DFT results

Task: estimate the rev-vdW-DF2 result for olivine LiFeAsO4.
Answer: maximum local spin moment 3.581 Bohr magnetons

Task: estimate the GGA-PBE result for WO3 in P-421m (+1.2% biaxial strain in the (001) plane) (remark: doubtful).
Answer: CBM effective mass 0.43 m0
In experiments on unstrained WO3 (P21/c), the electron mass is 0.9 m_e (298 K, approximate value).

Task: estimate the GGA-PBE result for TiSi in Cmmm, #65 (biaxial ε∥ = +1.5%, (001) plane) (remark: without LO-TO splitting).
Answer: highest phonon wavenumber at q = 0 (without LO–TO splitting) 348 1/cm

Task: estimate the r²SCAN result for InGa2BN4 in P3m1 (at 8 GPa).
Answer: lattice constant a 3.089 Å, unit-cell parameter c 10.27 Å, D_calc 6.282 g/cm³, mean nearest-neighbour distance 1.803 Å, smallest first-neighbour distance of indium 2.037 Å and longest In bond length in the first coordination shell 2.100 Å

Task: estimate the MACE-MPA-0 (machine-learned potential) result for Mg2ZnO3 in C2/m, #12 (biaxial ε∥ = -0.75%, (001) plane).
Answer: volume per atom 9.7 Å³ per atom

Task: estimate the AM05 result for BeZnS2 in R3m.
Answer: hole effective mass mh* harmonically averaged over directions 0.471 m0

Task: estimate the LDA result for HfZr3S8 in P-43m, #215.
Answer: computed E_gap 0.81 eV

Task: estimate the MACE-MPA-0 (machine-learned potential) result for SrTiO3 in P4mm, #99.
Answer: energy relative to the Pm-3m phase -1.31 meV/atom

Task: estimate the GGA-PBE result for RuCu2Al in F-43m, #216.
Answer: lowest ω_opt(Γ) (< 0 if imaginary) 165.2 1/cm

Task: estimate the PBE+D3(BJ) result for CdI2-type HfSe2 (biaxial ε∥ = -0.8%, (0001) plane).
Answer: volume per atom 23.9 Å³ per atom

Task: estimate the TPSS result for Ba2TaIrO6 in P4/mmm (+4.5% biaxial strain in the (001) plane).
Answer: average DOS within approximately ±0.2 eV of the Fermi level 0.264 states/eV per atom

Q: What does PBE+U give for MnNiV4O12 in C2, #5?
A: The computed k-mesh bandgap (can be wider than the actual bandgap, values under 0.1 eV given as 0) is 2.05 eV.

Task: estimate the PET-OMat-S+D3(BJ) (machine-learned potential) result for Be2PI in P3m1 (remark: without LO-TO splitting).
Answer: highest phonon wavenumber at q = 0 (without LO–TO splitting) 688 1/cm

Q: What does GGA-PBE give for Hf2CN in P4/mmm, #123 (ε_biax = -2.4% in the (001) plane, all other strains zero) (remark: without LO-TO splitting)?
A: The highest phonon wavenumber at q = 0 (without LO–TO splitting) is 599 1/cm.

Q: What does GGA-PBE give for TaNbMo2Ir4Si4 in Pm (-2.4% biaxial strain in the (001) plane)?
A: The net spin moment is 0.06 μB/atom.

Q: What does rev-vdW-DF2 give for GeSiC2 in P-3m1?
A: The E_f is 0.50 eV/atom.

Task: estimate the revPBE result for SnTe in Fm-3m, #225 (in the GeTe lattice) (remark: doubtful).
Answer: average DOS within approximately ±0.2 eV of the Fermi level 0.116 states/eV per atom

Task: estimate the r²SCAN result for Zr3Si3N8 in C2, #5.
Answer: lattice constant a 9.319 Å, length of lattice vector b 7.371 Å, unit-cell parameter c 6.676 Å, D_calc 4.687 g/cm³, mean nearest-neighbour distance 1.798 Å and ∠(a, c) of the conventional cell 133.4 °

Task: estimate the GGA-PBE result for Cs2RbF3 in I4/mmm, #139 (biaxial ε∥ = +1.2%, (110) plane).
Answer: static dielectric constant 11.8

Q: What does rVV10 give for GeBiSb3Te7 in P3m1, #156?
A: The E_f is -0.14 eV/atom.

Task: estimate the revPBE result for spinel ZnCr2S4 in Fd-3m, #227.
Answer: net spin moment 0.86 μB/atom
Experimentally, it has a saturation moment per atom of 0.8571 μB (single crystal, in a saturating field, 1.5 K, pulsed-field magnetisation).

Q: What does GGA-PBEsol give for TaVS5 in I4mm (at 3 GPa)?
A: The volumetric change is -5.380 %.

Task: estimate the HSE06@PBE result for Mg2Cd2SiGeO8 in Imm2, #44.
Answer: computed min. direct gap 3.444 eV

Task: estimate the GW (G₀W₀@PBE) result for Ga2S3 in Imm2, #44 (under 6 GPa).
Answer: computed E_gap 2.61 eV
Experimentally, Ga2S3 (monoclinic, Cc) at ambient pressure has a band gap of 3.05 eV (single crystal, 300 K, thermoreflectance).

Task: estimate the GGA-PBE result for Hf3S5Se in P3m1, #156.
Answer: computed E_gap 0.51 eV
In the lab, Hf3S5Se (alloy, P-3m1) shows a band gap of 1.73 eV (300 K, optical absorption edge).

Q: What does GGA-PBE give for Pb2HfTiO6 in P4mm (+1.5% biaxial strain in the (100) plane) (remark: doubtful)?
A: The unit-cell parameter c is 4.362 Å.

Task: estimate the GGA-PBE result for Sn4SiGe3 in P3m1, #156 ([0001]–[11-20] shear strain: +1.2%).
Answer: average DOS within approximately ±0.2 eV of the Fermi level 0.035 states/eV per atom, elastic strain energy 0.338 meV/atom and shear stress component 0.315 GPa

Q: What does GGA-PBEsol give for AgCuCoSn in Pmm2, #25?
A: The volume per atom is 14.6 Å³ per atom.

Q: What does LDA give for WPtSe4 in Pmn21?
A: The volume per atom is 20.3 Å³ per atom.

Task: estimate the PBE0@PBE result for Ge5SiN8 in I-4 (+2.4% biaxial strain in the (001) plane).
Answer: computed min. direct gap 4.179 eV

Q: What does GGA-PBEsol give for Al2NP in P3m1?
A: The elastic tensor component C44 is 48.78 GPa.

Task: estimate the PET-MAD-S 1.6 (machine-learned potential) result for Ag2FBr in P4/mmm.
Answer: elastic tensor component C11 54.29 GPa, elastic tensor component C12 48.84 GPa, elastic tensor component C13 35.06 GPa, elastic tensor component C33 111.8 GPa and elastic tensor component C44 -1.58 GPa